Na2O4SbY (space group P2/m) was studied in OFR2, where its volume equals 14 Å³ per atom.

Within DFT-HSE06, the U-Co-Sn compound UCo4Sn (space group F-43m) (uniaxially strained by +1.5% along [111]) is found to have a volume of 13 Å³ per atom.

Within r2SCAN+D3(BJ), the Hf-Al compound HfAl8 (space group I4/mmm) is found to have a volume of 16 Å³ per atom.

Y2S2Se (space group Imm2) was studied in DFT-HSE06, where its volume equals 27 Å³ per atom.

Within DFT-PBEsol, the La-Li-In compound LaLiIn5 (space group P4/mmm) is found to have a volume of 24 Å³ per atom.

KUCuS3 (space group Cmcm) (+1.5% uniaxial strain along [001]) was studied in DFT-PBEsol, where its volume equals 23 Å³ per atom. In the lab, unstrained KUCuS3 (Cmcm) shows a volume of 23.66 Å³/atom (293 K, diffraction).

Within r2SCAN+D3(BJ)-ATM, C4N5S3 (space group P-1) is found to have a volume of 14 Å³ per atom. In experiments on C4N5S3 (P-1), the volume is 13.91 Å³/atom (293 K, diffraction).

Within DFT-PBEsol, ilmenite-type magnesium titanate (uniaxially strained by -3% along [0001]) is found to have a volume of 10 Å³ per atom. Experiment gives unstrained MgTiO3 (R-3) a volume of 10.25 Å³/atom (diffraction).